Calculated properties

crystal  space group  case  functional  remark  result  experiment
hexagonal Ba$_{3}$As$_{2}$Sb  P$\bar{6}$2m, no. 189  -  B3PW91  -  calculated minimum direct band gap 1.489 eV  -
triclinic C$_{22}$H$_{18}$O$_{2}$  P$\bar{1}$, no. 2  at 0.5 GPa  r2SCAN+D3(BJ)  -  volume per atom 9 Å3/atom  C22H18O2 (P-1) at ambient pressure: volume 9.35 Å³/atom (100 K, diffraction)
1T-PtS2  P-3m1  -  rev-vdW-DF2  -  formation energy from the elements -0.5 eV/atom  formation enthalpy -108.8 kJ/mol
hexagonal TlY$_{2}$CsTe$_{4}$  P$\bar{6}$m2, no. 187  biaxially strained by +1.2% in the (0001) plane  HSE06  -  strain perpendicular to the (0001) plane -0.819 %  -
rhombohedral Cu$_{3}$O$_{2}$  R$\bar{3}$m, no. 166  -  MACE-MPA-0 (machine-learned potential)  -  volume per atom 14 Å3/atom  -
trigonal Ba$_{3}$P$_{2}$O$_{2}$S$_{6}$  P$\bar{3}$m1, no. 164  -  MACE-MPA-0 (machine-learned potential)  -  C44 14.92 GPa; Hill-averaged Poisson ratio 0.358; longitudinal acoustic velocity (polycrystalline average) 3.703 km s⁻¹; aggregate shear-wave velocity V$_{S}$ 1.740 km s⁻¹; Debye temperature derived from elastic moduli 198.0 K  -
cubic Al$_{2}$Li  Fm$\bar{3}$m, no. 225  -  PET-OMat-S (machine-learned potential)  -  bulk elastic modulus 48 GPa  -
trigonal TeAs$_{2}$  P$\bar{3}$m1, no. 164  +1.5% strain along [1$\bar{1}$00], no Poisson relaxation  SCAN+rVV10  -  strain energy 1.867 meV/atom; tension-positive uniaxial stress 1.708 GPa  -
tetragonal MoZr$_{2}$Mg  P4/mmm, no. 123  under uniaxial strain of +1.5% in the [001] direction  r2SCAN+rVV10  -  volume per atom 21 Å3/atom  -
orthorhombic C$_{2}$Cl$_{4}$N$_{3}$P  Cmcm, no. 63  -  HSE06+D3(BJ)  -  calculated band-gap energy 4.9 eV  -
Al9In3N2  P-3m1  -  r2SCAN+D3(BJ)  -  volume per atom 17 Å3/atom  -
ZnRhTe  F-43m  -  LAK  -  ⟨v$_{F}$⟩ 6.697 10⁵ m/s  -
orthorhombic AlGa$_{2}$In$_{2}$Sb$_{5}$  C222$_{1}$, no. 20  -  MGGAC  -  calculated minimum direct band gap 1.400 eV  -
rhombohedral Ti$_{3}$TaSi$_{4}$C$_{8}$  R3m, no. 160  at 6 GPa  PBEsol  -  D(E) averaged from about 0.4 eV below to about 0.4 eV above E$_{F}$ 0.176 states/eV per atom  -
tetragonal Li$_{8}$AuCu  I4$_{1}$/a, no. 88  -  r2SCAN  -  D(E) averaged from about 0.4 eV below to about 0.4 eV above E$_{F}$ 0.342 states/eV per atom  -
orthorhombic IrWO$_{4}$  Cmmm, no. 65  biaxially strained by +1% in the (100) plane  LAK  -  D(E) averaged from about 0.2 eV below to about 0.2 eV above E$_{F}$ 0.234 states/eV per atom  -
monoclinic Ga$_{3}$AlP$_{2}$As$_{2}$  Cm, no. 8  at 2 GPa  r2SCAN  -  volume per atom 21 Å3/atom  -
Mg2AlBiO6  R3  -0.8% biaxial strain in the (0001) plane  HSE06+BSE  -  E$_{B}$ of the lowest-lying direct exciton 0.539 eV; optical gap (lowest bright exciton) 2.838 eV; n(589 nm) with excitonic effects 2.167  -
monoclinic Sn$_{2}$Ba$_{4}$SO$_{7}$  C2/m, no. 12  -  r2SCAN  -  CBM effective mass 0.46 m0  -
tetragonal NiRuTiHf  P4mm, no. 99  -  r2SCAN  -  formation energy from the elements -0.6 eV/atom  -
Ba₂ScBiPb₂O₉  Cmmm, #65  keeping the Ba₂ScBiTi₂O₉ lattice  HSE06  -  calculated band-gap energy 3.4 eV  -
WMnFeZn  F-43m  -  MACE-MPA-0 (machine-learned potential)  without LO-TO splitting  highest phonon wavenumber at q = 0 (without LO–TO splitting) 228 1/cm  -
monoclinic NbLuO$_{4}$  P2/c, no. 13  -  r2SCAN  -  average Lu-site bond length (8 nearest neighbors) 2.324 angstrom  -
Sn2Si7C  R3m  -  r2SCAN  -  a-axis lattice constant 3.863 angstrom; c-axis length 47.76 angstrom; ρ 3.599 g cm⁻³; mean nearest-neighbor separation 2.271 angstrom  -